DFT results

We ran r2SCAN+SOC on the neutral V_Ir defect in monoclinic CaIrNi (C2/m) (36-atom cell) and found that its D(E) averaged from about 0.4 eV below to about 0.4 eV above EF is 0.706 states/eV per atom.
We ran HSE06 on the (10-11) surface of AlB2-type ScB2 (P6/mmm) (12.8 Å film) and found that its calculated bandgap is 0.00 eV. In experiments on bulk ScB2 (P6/mmm), the band gap is 0 eV (a metal, no gap).
We ran optB88-vdW on a (100)-oriented surface of tetragonal SrMg₂Rh₂ (P4/mbm) (11.6 Å film) and found that its workfunction is 3.46 eV.
We ran PBEsol on a (311)-oriented surface of L12 Pu₃Ga (4.0 Å film) (remark: not the ground state) and found that its magnetic moment per atom is 4.57 μB per atom.
We ran LDA on a (001)-oriented surface of orthorhombic MoPt₂ (Immm) (4.1 Å film) and found that its D(E) averaged from about 0.2 eV below to about 0.2 eV above EF is 1.926 states/eV per atom.
We ran PBEsol on a (001)-oriented surface of monoclinic SrAl₂TiO₆ (C2/c) (8.3 Å film) and found that its average nearest-neighbor distance is 1.861 Å, its geometric slab thickness excluding atomic radii is 7.093 Å and its smallest interatomic separation is 1.741 Å.
When the Ge_P defect in orthorhombic In₂Al₂PAs₃ (Pmm2) (1 in 4) is calculated with r2SCAN, the length of lattice vector a is 4.136 Å, the lattice parameter b is 8.250 Å, the unit cell dimension c is 5.871 Å, the mean distance between the dopant and its 4 nearest neighbours is 2.520 Å and the relative change in volume per atom is 0.900 %.
We ran PBEsol on the (010) surface of Mg2Pb2Se3Te (P1) (4.2 Å film) and found that its electron affinity (EA) is 3.10 eV.
When a (101)-oriented surface of tetragonal Zn₂In₃ (P4/mbm) (12.6 Å film) is calculated with HSE06 (remark: doubtful: it includes the strain energy of another functional's geometry), the surface energy σ is 0.49 J/m2.
We ran HSE06 on the (100) surface of V2Ni3 (Cmcm) (19.0 Å film) and found that its calculated bandgap is 0.00 eV.
When the Mo_Sc defect (site 1 of 3) in monoclinic Sc₄InBiO (P2₁/m) (1 in 16) is calculated with HSE06, the D(E) averaged from about 0.4 eV below to about 0.4 eV above EF is 0.433 states/eV per atom, the spin polarization near the Fermi level is 21.92 %, the net spin magnetisation per cell is 2.408 Bohr magnetons and the highest spin magnetic moment among all atomic sites is 2.581 Bohr magnetons.
When a (110)-oriented surface of tetragonal Fe₄CoPt₂Ni (P4mm) (7.5 Å film) is calculated with MACE-MPA-0 (machine-learned potential), the surface energy σ is 2.11 J/m2.
We ran PBEsol on the B_Si defect (site 4 of 4) in monoclinic TiSi₄C₅ (Cm) (1 in 12) and found that its ΔE_sub is 2.63 eV.
When a neutral Cs-on-K antisite in CsK2Br3 (P-3m1) (24-atom cell) is calculated with r2SCAN, the calculated widest gap in the density of states around EF is 4.954 eV and the calculated energy gap between occupied and unoccupied states is 4.954 eV.
We ran PBEsol+D3(BJ) on monoclinic ordered AlP₀.₆₂₅As₀.₃₇₅ (Cm) (remark: doubtful: it includes the strain energy of another functional's geometry) and found that its ΔEf is -0.44 eV/atom.
When cubic LiTaRuSi (F-43m) is calculated with r2SCAN+SOC, the harmonic average of the effective mass of holes over crystal directions is 0.627 m_0.
We ran SCAN on Hf2Zr6ON (Fm-3m) and found that its D(E) averaged from about 0.4 eV below to about 0.4 eV above EF is 0.771 states/eV per atom.
When a (11-20)-oriented surface of trigonal HfZrBiSb (P-3m1) (6.2 Å film) is calculated with LDA, the workfunction is 4.18 eV.
We ran r2SCAN on Cd substituting for In in CuInBrI3 (P1) (1 in 5) and found that its calculated widest gap in the density of states around EF is 1.755 eV and its calculated energy gap between occupied and unoccupied states is 0.000 eV.
When the neutral V_Pd defect (site 5 of 5) in tetragonal TaFePd₁₄ (P4/mmm) (32-atom cell) is calculated with LDA, the D(E) averaged from about 0.4 eV below to about 0.4 eV above EF is 0.989 states/eV per atom, the spin polarization near the Fermi level is -11.20 %, the net spin magnetisation per cell is 8.128 Bohr magnetons and the highest spin magnetic moment among all atomic sites is 3.198 Bohr magnetons.
We ran HSE06 on MgCd2ZnTe4 (Cm) and found that its conduction-band effective mass is 0.13 m_0.
We ran r2SCAN on the Al_Zn defect in hexagonal Sc₃Cu₂Zn₃ (P-62m) (1 in 9) and found that its ΔE_sub is -0.32 eV.
When rutile-type SiO₂ is calculated with SOGGA, the V/N is 7.8 A^3/atom. Measurements on it find a volume of 7.75 Å³/atom (diffraction).
When a neutral Cl vacancy (site 1 of 3) in TlMo2O2Cl7 (Pmmn) (24-atom cell) is calculated with LDA, the net spin magnetisation per cell is 2.995 Bohr magnetons and the highest spin magnetic moment among all atomic sites is 0.689 Bohr magnetons.